Simulation summary

PBEsol+D3(BJ) run on orthorhombic SrAgAsO₄ in Cmcm, no. 63 finished: theoretical band gap = 1.41 eV
mBJ run on monoclinic Be₂Sn₂P₃As in C2, no. 5, biaxially strained by -2.4% in the (001) plane finished: theoretical band gap = 1.35 eV
HSE run on tetragonal BeMg₃Se₄ in I-42m, no. 121 finished: theoretical band gap = 3.74 eV
rMS-RPBEl run on tetragonal Mg₄AlSn in P4/mmm, no. 123 finished: theoretical band gap = 0.00 eV
optB88-vdW run on tetragonal RuCu₄ in I4/mmm, no. 139 finished: theoretical band gap = 0.00 eV
PBEsol+DMFT run on orthorhombic PdPtSn₂ in Pmn2₁, no. 31 finished: theoretical band gap = 0.00 eV
r²SCAN0 run on orthorhombic Tl₂PdO₂ in Cmc2₁, no. 36 finished: theoretical band gap = 2.00 eV
HSE06+D3(BJ) run on PtTe in R-3m, -1.6% biaxial strain in the (0001) plane finished: theoretical band gap = 0.00 eV [lab value: unstrained PtTe (R-3m): band gap = 0 eV (a metal, no gap)]
SCAN0 run on Ca3SiO in Imma, +2% biaxial strain in the (001) plane finished: theoretical band gap = 1.28 eV [lab value: unstrained Ca3SiO (Imma): band gap = 0.87 eV (powder, diffuse reflectance)]
vdW-DF3-opt1 run on hexagonal BaZnGa in P-6m2, no. 187 finished: theoretical band gap = 0.00 eV
GGA-PBEsol run on monoclinic Ga₄PSb₃ in Cm, no. 8, biaxially strained by -1.6% in the (001) plane finished: theoretical band gap = 0.00 eV
HSE run on hexagonal SrZn₃Ag₂ in P6/mmm, no. 191 finished: theoretical band gap = 0.00 eV
mBJ run on trigonal GaAl₂NP₂ in P3m1, no. 156, biaxially strained by -1% in the (0001) plane finished: theoretical band gap = 0.86 eV
HSE run on monoclinic BaMg₂As₂ in C2/m, no. 12 finished: theoretical band gap = 1.68 eV
BEEF-vdW run on orthorhombic InAlPAs in Pmm2, no. 25, biaxially strained by -2.4% in the (010) plane finished: theoretical band gap = 0.90 eV
HSE run on trigonal AlB₂N₃ in P3m1, no. 156, uniaxial [11-20] strain of -0.5% finished: theoretical band gap = 4.36 eV